DFT results

ScBN2 (P3m1) by PET-MAD-S 1.6 (machine-learned potential) => formation energy -0.86 eV/atom
CaF2-type cobalt disilicide, uniaxial strain ∥ [111]: +1% by GFN1-xTB (tight binding) => lowest optical phonon at the zone centre (negative if imaginary) 301.1 cm⁻¹
T-phase bismuth ferrite by vdW-DF-C09 => largest spin moment on one atom 3.730 μB; vs experiment: BiFeO3 (R3c): ordered moment 3.9 μB (for Fe, give or take 0.2, including the spin that spreads onto neighbouring oxygen, at 5 K, by inelastic neutron scattering, on a single crystal)
Chevrel-phase NaMo6Se8, biaxially strained by -1.2% in the (0001) plane by PBEsol => calculated band gap 0.00 eV
Ni4Zn (R-3m), -2.4% uniaxial strain along [0001] by PBEsol => density of states within about 0.2 eV of the Fermi level 1.443 states/eV per atom, spin polarisation near the Fermi level -62.88 %, largest spin moment on one atom 0.572 μB
Re2VS4Se2, two-dimensional (2D) nanosheet by RPBE => density of states within about 0.2 eV of the Fermi level 0.361 states/eV per atom
A15 V3Al by PBE => calculated band gap 0.00 eV; vs experiment: band gap 0 eV (A15, a metal, no gap)
CaIn (Pm-3m), uniaxial strain ∥ [111]: +1% by PET-MAD-S 1.6 (machine-learned potential) => volume 28.4 Å³/atom
BiSbSeTe2, sheet, +1.5% uniaxial strain along a shortest lattice vector by PBEsol => ionization energy 5.21 eV
Al2PAs (P213) by revPBE+D3(BJ) => hole mass (harmonic mean over directions) 0.216 m_e
Hf2GeNbO8 (Amm2) by PBEsol => calculated band gap 0.00 eV
ZrHfO4 (P-4m2) by r2SCAN => calculated band gap 4.84 eV
Ta3NbN4O4 (Cm), biaxially strained by +1% in the (001) plane by r2SCAN => lattice constant a 13.22 Å, lattice constant b 3.900 Å, lattice constant c 6.713 Å, density 7.624 g/cm³, mean distance to the nearest neighbour 1.948 Å, shortest distance from Ta to its first shell of neighbours 1.913 Å
MgTe3 (P-421m) by r2SCAN => calculated smallest direct gap 1.239 eV
bismuth oxyfluoride (BiOF) (Fddd) by mBJ => calculated smallest direct gap 4.440 eV; vs experiment: BiOF (P4/nmm): band gap 3.6 eV (direct)
LuNi5 (P6/mmm), -1% uniaxial strain along [1-100] by PBE => net magnetic moment 0.26 μB/atom
LiGe3P3 (Pmc21) by LDA => volume 19.2 Å³/atom
LiAgAuSn (F-43m) by r²SCAN+D3(BJ) => density of states within about 0.2 eV of the Fermi level 0.220 states/eV per atom
NbP (P-6m2) by AM05 => formation energy -1.09 eV/atom
LiPtInPb (F-43m) by PBE => calculated band gap 0.00 eV
Zn5SSe3Te (Imm2), +3% biaxial strain in the (001) plane, other dimensions held by PBEsol => mean distance to the nearest neighbour 2.486 Å, shortest distance from Se to its first shell of neighbours 2.493 Å, longest distance from Se to its first shell of neighbours 2.501 Å
InVSe4 (P21/c), uniaxial strain ∥ [010]: +1% by MACE-MPA-0 (machine-learned potential) => volume 22.5 Å³/atom
TaNbO4 (P21/c), uniaxial strain ∥ [100]: -3% by SevenNet-0 (machine-learned potential) => volume 12.0 Å³/atom
HfZr3O8 (Immm) by PBE => transverse speed of sound in a polycrystal 3.917 km/s, elastic Debye temperature 553.4 K
LiSbF6 (R-3) by PBEsol => lowest optical phonon at the zone centre (negative if imaginary) 87.34 cm⁻¹, mean electronic relative permittivity 2.076, long-wavelength refractive index (mean over directions) 1.441, birefringence (extraordinary less ordinary index) 0.001
α2-trititanium aluminide by EAM (force field) (remark: without LO-TO splitting) => highest zone-center phonon frequency 370 cm-1
Sr2HfZrO6 (Pmm2), at 9 GPa by PBEsol => volume 13.3 Å³/atom
InSbSe2Te, two-dimensional (2D) nanosheet by PBEsol => mean distance to the nearest neighbour 2.829 Å, height between the outermost atoms 6.670 Å, lattice constant a 4.045 Å, mean distance from the In site to its 6 nearest neighbours 2.806 Å
antimony telluride (Sb2Te3), two-dimensional (2D) nanosheet, uniaxially strained by +1.6% along a shortest lattice vector, transverse dimensions unchanged by PET-OMat-S (machine-learned potential) => lowest optical phonon at the zone centre (negative if imaginary) 44.29 cm⁻¹
AlBAs2 (Cm) by PBEsol => lattice constant a 14.65 Å, lattice constant b 3.442 Å, lattice constant c 10.73 Å, density 4.148 g/cm³, mean distance to the nearest neighbour 2.145 Å, β of the conventional cell 123.6 °
Ta2WCo9 (P-3m1) by SevenNet-l3i5 (machine-learned potential) (remark: without LO-TO splitting) => highest zone-center phonon frequency 274 cm-1
ScAl2N3 (P63mc), same cell size and shape as GaAl2N3 by PBEsol => mean distance to the nearest neighbour 1.878 Å, mean distance from the Sc site to its 4 nearest neighbours 1.991 Å